Calculated properties

formula, symmetry, system, method, calculated band gap E_g [eV], experimental value
tetragonal Hf3Si2, P4/mbm, -, SCAN, 0.00, -
tetragonal BaNbMnP2, I-4m2, -, DFT-PBEsol, 0.00, -
h-boron nitride, P63/mmc, under biaxial strain of -1% in the (0001) plane, WC, 3.52, "unstrained BN (hexagonal, P63/mmc): band gap 6.4 eV (approximate)"
gamma-cesium lead trichloride, -, -, PBE0@PBE, 4.99, -
tetragonal ordered Sn0.25Si0.75, P-4m2, -, HSE06@PBE, 0.68, -
rhombohedral ordered GaP0.4As0.6, R3m, using the In5P2As3 cell parameters, HSE03, 0.00, "unstrained GaP0.4As0.6 (alloy, F-43m): band gap 1.91 eV (300 K)"
TaNbO5, Pmm2, -1% uniaxial strain along [001], DFT-PBE, 1.50, -
rock-salt rubidium fluoride, -, -, PBE0, 8.45, band gap 10.0 eV (approximate value)
VSn3S4Se4, P-3m1, -2% uniaxial strain along [1-100], PBE+D3(BJ), 0.00, -
BaZrSn2O7, Imma, -, HSE06@PBE, 3.93, -
rock-salt barium monoselenide, Fm-3m, -, DFT-r2SCAN, 2.39, band gap 3.7 eV
rock-salt caesium chloride, Fm-3m, -, GW (G0W0@PBE), 7.53, CsCl (Pm-3m): band gap 8.2 eV
trigonal Li3LaBi2, P-3m1, under biaxial strain of -1% in the (0001) plane, r²SCAN0, 1.05, -
orthorhombic ordered WS1.5Te0.5, Pmn21, -, HSE06@PBE, 1.12, -
delafossite-type copper tantalum nitride, -, -, revPBE, 0.55, "optical gap 1.5 eV (powder, diffuse reflectance)"
2H-copper indium oxide, -, -, SCAN, 0.62, -